Simulation summary

We ran PET-OMat-S (machine-learned potential) on AuCl2Na (space group P4/mmm, tetragonal) and found that its formation enthalpy is -0.96 eV atom⁻¹. When Cu2PbSnTe5 (space group P3m1, trigonal) is calculated with DFT (LDA), the D(E) averaged from about 0.2 eV below to about 0.2 eV above EF is 0.540 states/eV per atom. When ordered BaZr0.5Ti0.5O3 (space group Amm2, orthorhombic) (uniaxial strain ∥ [100]: -0.5%) is calculated with DFT-PBE, the direction-averaged hole mass mh (harmonic mean) is 1.354 m₀, the strain energy is 0.263 meV/atom and the uniaxial stress (tension positive) is -1.055 GPa. When Mg6O7Zn (space group R-3m, rhombohedral) (+1% biaxial strain parallel to (11-20)) is calculated with PET-OMAD-S+D3(BJ) (machine-learned potential), the cell volume per atom is 9.3 Å³/atom. We ran GFN1-xTB (tight binding) on GeHfN8Si4 (space group R3m, rhombohedral) (-3% biaxial strain parallel to (10-10)) and found that its direction-averaged hole mass mh (harmonic mean) is 1.109 m₀, its strain energy is 26.52 meV/atom and its mean biaxial stress (tension positive) is -15.42 GPa. We ran SevenNet-l3i5 (machine-learned potential) on Ag2Nb8O21 (space group C2/m, monoclinic) (remark: without LO-TO splitting) and found that its top zone-centre optical mode is 880 cm^-1. When Hg3Se2Te (space group Imm2) is calculated with DFT (LDA), the cell volume per atom is 30.0 Å³/atom. We ran DFT-PBE on ordered Cu3Sn0.5Ge0.5 (space group Pmm2, orthorhombic) and found that its unit cell dimension a is 4.284 Å, its length of lattice vector b is 5.538 Å, its unit cell dimension c is 4.670 Å, its density is 8.584 g/cc, its average nearest-neighbor distance is 2.630 Å and its minimum first-shell coordination distance d_min of Ge is 2.632 Å. We ran DFT-r2SCAN on HfSi4TaTi2 (space group Pmm2, orthorhombic) and found that its D(E) averaged from about 0.2 eV below to about 0.2 eV above EF is 0.470 states/eV per atom. We ran DFT-PBE on N3NbTa2 (space group P-6, hexagonal) and found that its cell volume per atom is 11.6 Å³/atom. When AlNi2 (space group P-3m1, trigonal) (uniaxial strain ∥ [11-20]: +3%) is calculated with SevenNet-0 (machine-learned potential), the cell volume per atom is 11.7 Å³/atom. When cubic F6MnZr (space group Fm-3m, cubic) is calculated with PET-OMat-S (machine-learned potential), the cell volume per atom is 18.0 Å³/atom. We ran DFT-PBEsol on MnTe2Zn (space group R-3m, rhombohedral) (uniaxial strain ∥ [0001]: +0.8%) and found that its D(E) averaged from about 0.2 eV below to about 0.2 eV above EF is 0.510 states/eV per atom, its mean Fermi speed is 4.890 10⁵ m/s, its spin polarization near the Fermi level is -3.43 %, its largest atomic spin magnetic moment is 3.585 μB, its strain energy is 0.318 meV/atom and its uniaxial stress (tension positive) is 0.542 GPa. When Al2Mo5Ru (space group P-4m2, tetragonal) is calculated with SevenNet-0 (machine-learned potential), the bulk elastic modulus is 241 GPa. When MoSSe (space group P-3m1, trigonal) is calculated with DFT (LDA), the formation enthalpy is -0.91 eV atom⁻¹. We ran DFT (LDA) on In4N3As (space group Pmm2) (at 20 GPa) and found that its D(E) averaged from about 0.2 eV below to about 0.2 eV above EF is 0.089 states/eV per atom. We ran PBE0@PBE on AlGaO3 (space group R3c, rhombohedral) (uniaxial strain ∥ [0001]: +2.4%) and found that its calculated direct band gap is 6.298 eV. Experimentally, AlGaO3 (alloy, R-3c) has a band gap of 6.45 eV (film, XPS energy-loss onset). We ran DFT-PBE on Se2SnSr (space group R-3m, rhombohedral) and found that its density is 5.039 g/cc, its average nearest-neighbor distance is 3.097 Å, its unit cell dimension a is 4.390 Å, its unit cell dimension c is 21.58 Å and its mean bond length between the Sr site and its 6 nearest neighbours is 3.129 Å. We ran DFT-PBE on AlLaO6SnTi (space group F-43m, cubic) and found that its unit cell dimension a is 7.753 Å, its density is 6.107 g/cc and its average nearest-neighbor distance is 2.084 Å. We ran DFT-PBEsol on Co3Fe4Pd (space group Cmmm, orthorhombic) (remark: doubtful: it includes the strain energy of another functional's geometry) and found that its formation enthalpy is 0.05 eV atom⁻¹. When NiPdZn2 (space group P4/mmm, tetragonal) (uniaxial strain ∥ [110]: +0.8%) is calculated with PET-OMat-S (machine-learned potential), the cell volume per atom is 13.3 Å³/atom. When ordered Hf0.25Zr0.75S2 (space group C2/m, monoclinic) is calculated with DFT-r2SCAN, the calculated direct band gap is 0.322 eV. We ran optB88-vdW on HfSnS3Se (space group P3m1) (+2.4% uniaxial strain along [1-100]) and found that its direction-averaged hole mass mh (harmonic mean) is 0.318 m₀. When ordered Mg0.5Zn0.5O (space group R3m, rhombohedral) (under an applied pressure of 4 GPa) is calculated with DFT-PBE, the effective mass of electrons is 0.24 m₀. We ran MACE-MPA-0 (machine-learned potential) on N2TaTi (space group Imm2, orthorhombic) and found that its formation enthalpy is -1.28 eV atom⁻¹. When ordered Mg0.25Zn0.75O (space group Amm2, orthorhombic) is calculated with DFT-PBE, the unit cell dimension a is 3.295 Å, the length of lattice vector b is 7.928 Å, the unit cell dimension c is 7.903 Å, the density is 4.576 g/cc, the average nearest-neighbor distance is 1.970 Å and the minimum first-shell coordination distance d_min of O is 1.962 Å. When ClCs2F (space group P4/mbm, tetragonal) is calculated with DFT-PBEsol, the density is 4.326 g/cc, the average nearest-neighbor distance is 3.005 Å, the unit cell dimension a is 7.934 Å, the unit cell dimension c is 3.906 Å and the mean bond length between the Cl site and its 14 nearest neighbours is 3.690 Å. We ran DFT-PBEsol on Mg2Sn3O5 (space group I-4m2) (on the lattice of Mg2Zn3O5) and found that its calculated energy band gap is 0.00 eV. We ran DFT-r2SCAN on GeO6Si2 (space group C222, orthorhombic) ((001) biaxial strain, ε∥ = +2.4%, ε⊥ = 0) and found that its calculated direct band gap is 5.064 eV. We ran DFT-PBE on O6Pb2SnZr (space group Fm-3m, cubic) (remark: doubtful) and found that its direction-averaged hole mass mh (harmonic mean) is 1.610 m₀. We ran PW91 on InN2Y (space group P4/mmm, tetragonal) (uniaxial strain ∥ [110]: +2%) (remark: doubtful) and found that its D(E) averaged from about 0.2 eV below to about 0.2 eV above EF is 0.035 states/eV per atom. When PdAu3Ag (space group P3m1) (on the lattice of PdAu3In) is calculated with DFT-r2SCAN, the average nearest-neighbor distance is 2.739 Å and the mean bond length between the Ag site and its 8 nearest neighbours is 2.925 Å.